DFT results

1. CaCdZn10 (P6/mmm, No. 191), +2.4% uniaxial deformation along [11-20]: r²SCAN average DOS within approximately ±0.4 eV of the Fermi level 0.312 states/eV per atom, uniaxial stress (tension positive) 0.130 GPa
2. Ni5CoSi2Ge (Amm2), on the lattice of Pd5CoSi2Ge: GGA-PBE average DOS within approximately ±0.2 eV of the Fermi level 0.684 states/eV per atom
3. bcc Sn (Im-3m), at 0.5 GPa: WC mean atomic volume 26.0 A^3/atom [measured: Sn (I41/amd) at ambient pressure: volume = 27.06 Å³/atom (298 K, diffraction)]
4. BaSrTi2O6 (R3m, No. 160), +2% equibiaxial strain in (0001), other strain components zero: TASK calculated bandgap 3.13 eV [measured: Ba0.5Sr0.5TiO3 (alloy, Pm-3m): optical gap = 3.05 eV (film, spin-coated at 5500 rpm on Si(100), annealed 850 C, reflectance Tauc plot)]
5. LiCdN (P21/c, No. 14): GGA-PBEsol mean bond length between the Cd site and its 3 nearest neighbours 2.233 angstrom
6. YP (P63/mmc): GGA-PBE average DOS within approximately ±0.2 eV of the Fermi level 0.037 states/eV per atom, Hill-averaged shear modulus G_H 20.38 GPa, modulus of elasticity (Hill average) 55.51 GPa, energy relative to the rock-salt phase 250.2 meV/atom, Poisson's ratio from the Hill-averaged bulk and shear moduli 0.362
7. Sr2BiNbO6 (Pmm2, No. 25): rVV10 calculated smallest valence-to-conduction band gap at the same k-point 2.140 eV
8. GaY3N4 (P-43m, No. 215): GGA-PBE Hill-averaged shear modulus G_H 33.31 GPa, modulus of elasticity (Hill average) 91.22 GPa, elastic stiffness coefficient c11 141.3 GPa, elastic stiffness coefficient c12 103.6 GPa, elastic stiffness coefficient c44 48.71 GPa
9. InGa2As3 (Imm2), +4.5% uniaxial strain along [001]: GGA-PBE softest optical mode frequency at q = 0 (negative if unstable) 58.22 cm⁻¹
10. CdSnBr6, ultrathin sheet: LDA+U (remark: doubtful) harmonic mean of the directional hole effective masses 1.173 m0
11. WMoN2 (P3m1), +3% biaxial strain in the (10-10) plane, other dimensions held: r²SCAN (remark: doubtful: the k-mesh, or the interpolation on it, may be too coarse) mean Fermi velocity ⟨v_F⟩ 3.380 10⁵ m/s
12. CoRh2O4 (Fd-3m), -2.25% biaxial strain in the (001) plane, other dimensions held: GGA-PBE magnetic moment 0.43 μB/atom
13. Li5ClBr4 (I4/mmm): PBEsol+D3 (remark: doubtful) harmonic mean of the directional hole effective masses 1.155 m0
14. Te (Pm-3m, No. 221), initial space group R-3m: rVV10 theoretical density 6.257 g/cc, mean NN distance 3.235 angstrom, lattice parameter a 3.235 angstrom, minimum nearest-neighbour distance for Te 3.235 angstrom [measured: Te (rhombic (as listed), metallic): density = 6.25 g/cm³]
15. ReWMo2O12 (I4mm, No. 107), +2.4% uniaxial deformation along [001]: SCAN (remark: doubtful) average DOS within approximately ±0.4 eV of the Fermi level 0.138 states/eV per atom
16. Pt4GeV (P-6m2, No. 187), +1.2% equibiaxial strain in (0001): AM05 magnetic moment 0.17 μB/atom